Comparing methods with experiment: formation energy

matlockite-type TbOCl
- calculated, MACE-MPA-0 (machine-learned potential): -3.223 eV/atom
- calculated, PBEsol: -3.099 eV/atom
- calculated, r2SCAN: -3.461 eV/atom
- calculated, PBE: -3.087 eV/atom
- experiment: -981.8 kJ/mol, or -3.392 eV/atom (formation enthalpy, powder, average of published experimental values)
- experiment: -985 kJ/mol, or -3.4 eV/atom (formation enthalpy, 298 K)

β-Ga2O3 (C2/m)
- calculated, MACE-MPA-0+D3(BJ) (machine-learned potential): -2.091 eV/atom
- calculated, PET-MAD (a learned potential that was trained on r2SCAN), at its own relaxed structure and not DFT's: -2.091 eV/atom
- calculated, r2SCAN: -2.087 eV/atom
- calculated, SevenNet-l3i5 (machine-learned potential): -1.85 eV/atom
- calculated, PBE: -1.822 eV/atom
- calculated, LDA: -2.14 eV/atom
- calculated, HSE06: -1.958 eV/atom
- calculated, PBEsol: -1.94 eV/atom
- experiment: -1100 kJ/mol, or -2.2 eV/atom (formation enthalpy, 298 K)
- experiment: -1089 kJ/mol, or -2.258 eV/atom (formation enthalpy, 298 K, Kubaschewski thermochemical tables)
- experiment: -1091 kJ/mol, or -2.261 eV/atom (formation enthalpy)
- experiment: -1080 kJ/mol, or -2.24 eV/atom (formation enthalpy, 298 K)

KO3I (P21/m)
- calculated, PBEsol: -1.068 eV/atom
- calculated, MACE-MPA-0 (machine-learned potential): -1.143 eV/atom
- calculated, AM05: -0.809 eV/atom
- calculated, r2SCAN: -0.959 eV/atom
- experiment: -508.2 kJ/mol, or -1.053 eV/atom (formation enthalpy, monoclinic, 298 K)

beta-As4S4
- calculated, HSE06+D3: -0.126 eV/atom
- experiment: -31 kJ/mol for AsS, or -0.161 eV/atom (formation enthalpy, β, 298.15 K)
- experiment: -33.6 kJ/mol for AsS, or -0.174 eV per atom (formation enthalpy, at 298 K, by fluorine bomb calorimetry)
- experiment: -134.7 kJ/mol, or -0.1745 eV/atom (formation enthalpy, 298.15 K, fluorine bomb calorimetry)

NH4H2PO2 (Cmme)
- calculated, PBE: -0.791 eV/atom
- calculated, r2SCAN+D4: -0.856 eV/atom
- calculated, r2SCAN+rVV10: -0.863 eV/atom
- experiment: -180 kcal/mol, or -0.7806 eV/atom (formation enthalpy, 298 K)

β-NiC2O4
- calculated, PBEsol: -1.057 eV/atom
- calculated, HSE06: -1.291 eV/atom
- calculated, r2SCAN+U: -1.302 eV/atom
- calculated, r2SCAN+rVV10: -1.247 eV/atom
- experiment: -855.1 kJ/mol, or -1.266 eV/atom (formation enthalpy, powder)
- experiment: -857.1 kJ/mol, or -1.269 eV/atom (formation enthalpy, National Bureau of Standards tables' recommended value)

cubic perovskite BaMoO3 (Pm-3m)
- calculated, r2SCAN+rVV10: -2.716 eV/atom
- calculated, PBEsol: -2.516 eV/atom
- calculated, PBE: -2.382 eV/atom
- calculated, WC: -2.506 eV/atom
- calculated, MS2: -2.548 eV/atom
- calculated, HSE06: -2.34 eV/atom
- calculated, TM: -2.529 eV/atom
- calculated, r2SCAN: -2.642 eV/atom
- experiment: -1228 kJ/mol, or -2.546 eV/atom (formation enthalpy, cubic perovskite, powder, 298.15 K, oxygen bomb calorimetry)
- experiment: -1234 kJ/mol, or -2.558 eV/atom (formation enthalpy)
- experiment: -289 kcal/mol, or -2.506 eV/atom (formation enthalpy, 298 K)

beta-HBO2
- calculated, r2SCAN+rVV10: -2.038 eV/atom
- calculated, r2SCAN: -2.009 eV/atom
- experiment: -189.8 kcal/mol, or -2.058 eV/atom (formation enthalpy, II, monoclinic, single crystal, 298 K, solution calorimetry)
- experiment: -794.24 kJ/mol, or -2.0579 eV/atom (formation enthalpy, monoclinic, 298 K)
- experiment: -794 kJ/mol, or -2.06 eV/atom (formation enthalpy, monoclinic)